Computed values

Au-Ag-In compound Au2Ag3In (P-6m2) | SevenNet-l3i5 (machine-learned potential) | heat of formation -0.01 eV per atom
Pb2ZnSSe2 (P3m1) | DFT-PBEsol | heat of formation -0.41 eV per atom
Ca3PdAl3Ge2 (P-62m) | DFT-HSE06 (remark: doubtful: it includes the strain energy of another functional's geometry) | heat of formation -0.68 eV per atom
Co-Al-Ru-Cu compound CoAlRuCu (I4/mmm) | DFT (LDA) (remark: doubtful: it includes the strain energy of another functional's geometry) | heat of formation -0.15 eV per atom
rutile germania (P42/mnm) | DFT-PBEsol | heat of formation -1.75 eV per atom [expt.: formation enthalpy -580.1 kJ/mol, or -2.004 eV/atom (298.15 K)]
ZnAl2Se4 (zinc aluminum selenide) (P-42m) | DFT-PBEsol | heat of formation -0.79 eV per atom
ordered In0.25Al0.75P0.75Sb0.25 (P3m1) | r²SCAN+rVV10 | heat of formation -0.44 eV per atom
Hf-Au-In compound HfAuIn (F-43m) | DFT-r2SCAN | heat of formation -0.51 eV per atom
InGa4AlNP5 (Cm) | LAK (remark: doubtful: it includes the strain energy of another functional's geometry) | heat of formation -0.52 eV per atom
W-Mo-Ru-Ir compound WMoRu3Ir3 (Amm2) | r²SCAN+SOC | heat of formation -0.28 eV per atom
BaZnSi2N4 (I-4) | WC (remark: doubtful: it includes the strain energy of another functional's geometry) | heat of formation -0.74 eV per atom
antifluorite lithia | RPA@r²SCAN (remark: doubtful: it includes the strain energy of another functional's geometry) | heat of formation -2.05 eV per atom [expt.: formation enthalpy -142.4 kcal/mol (fluorite type, 298 K)]
silver sodium tin bromide AgNaSn2Br6 (R3) | PBEsol+D3(BJ) (remark: doubtful: it includes the strain energy of another functional's geometry) | heat of formation -0.99 eV per atom
ordered In0.8Al0.2N (R3m) | DFT-HSE06 | heat of formation -0.15 eV per atom
Ta2MoZn (P4/mmm) | DFT (LDA) | heat of formation -0.07 eV per atom
W2MoS5Se (Cm) | HSE06+D3(BJ) | heat of formation -0.98 eV per atom
La2Pd2PAsO2 (P4mm) | optPBE-vdW | heat of formation -2.02 eV per atom
GaGe2P (I-42d) | N12 | heat of formation -0.04 eV per atom
MnPbSeTe (P4mm) | r²SCAN+rVV10 (remark: not the ground state) | heat of formation -0.55 eV per atom
Au-Ag-Zn compound Au2AgZn (P4mm) | AM05 | heat of formation -0.10 eV per atom
BeZn3SeTe3 (Amm2) | DFT-PBEsol | heat of formation -0.44 eV per atom
VTaCB (P-6m2) | DFT-PBEsol | heat of formation -0.17 eV per atom
TlPS2TeSe (P1) | SCAN+rVV10 | heat of formation -0.16 eV per atom
NaSe (Immm) | BLYP | heat of formation -0.95 eV per atom [expt.: NaSe (P-62m): formation enthalpy -194.2 kJ/mol]